{"compound": "LiKSO4", "space_group": "I-4", "system": "on the lattice of LiAgSO4", "method": "r2SCAN+D3(BJ)", "remark": "without LO-TO splitting", "highest Γ-point phonon frequency [cm⁻¹]": 1175}
{"compound": "Ba3SnS4", "space_group": "Pmm2", "system": "at 2 GPa", "method": "DFT-r2SCAN", "lowest zone-center optical phonon frequency (negative if imaginary) [cm⁻¹]": 43.84}
{"compound": "Au2AgGa", "space_group": "I4/mmm", "method": "PET-OMat-S (machine-learned potential)", "remark": "doubtful: it relaxed to a cell whose proportions differ from the given one's by over 8%", "elastic stiffness coefficient c11 [GPa]": 74.37, "elastic stiffness coefficient c12 [GPa]": 126.9, "elastic stiffness coefficient c13 [GPa]": 90.21, "elastic stiffness coefficient c33 [GPa]": 100.5, "elastic stiffness coefficient c44 [GPa]": 18.33}
{"compound": "Ti₃InZn₂", "space_group": "P4/mmm", "method": "DFT-PBEsol", "bulk modulus B [GPa]": 118}
{"compound": "γ-indium monoselenide", "measured": "electron mobility 1390 cm²/(V s) (3.2e+14 carriers per cm³, in the basal plane, 295 K, Hall mobility, Hall effect); InSe (phase not stated): hole mobility 5 cm²/(V s)", "method": "PBEsol on HSE06 bands with spin–orbit coupling", "isotropically averaged electron mobility μ_e at room temperature [cm²/(V s)]": 1027, "basal-plane electron mobility at room temperature [cm²/(V s)]": 863.6, "μ_e,∥c (300 K) [cm²/(V s)]": 1354, "orientation-averaged mobility of holes at room temperature [cm²/(V s)]": 124.2, "hole mobility in the ab plane at room temperature [cm²/(V s)]": 40.57, "out-of-plane (c-axis) hole mobility at room temperature [cm²/(V s)]": 291.6}
{"compound": "In₄AlGaAs₄Sb₂", "space_group": "P1", "method": "TPSSh", "atomic volume [Å³ per atom]": 28.7}
{"compound": "ScZrSi₂P₂", "space_group": "P4mm", "method": "r2SCAN+SOC", "atomic volume [Å³ per atom]": 17.3}
{"compound": "NbTi₃Si₄", "space_group": "Pmm2", "method": "DFT-PBEsol", "enthalpy of formation [eV atom⁻¹]": -0.53}
{"compound": "B₅N₂PAs₂", "space_group": "R3m", "method": "DFT-HSE06", "enthalpy of formation [eV atom⁻¹]": -0.04}
{"compound": "Ti₂CuPd₅", "space_group": "I4/mmm", "system": "(001) biaxial strain, ε = -3.6%", "method": "DFT-r2SCAN", "atomic volume [Å³ per atom]": 14.0}
{"compound": "TlPbFCl₂", "space_group": "P2₁/m", "method": "rev-vdW-DF2", "electron effective mass [mₑ]": 0.58}
{"compound": "MgPd₂Al", "space_group": "Fm3̄m", "method": "DFT-PBEsol", "room-temperature resistivity [uOhm cm]": 5.5}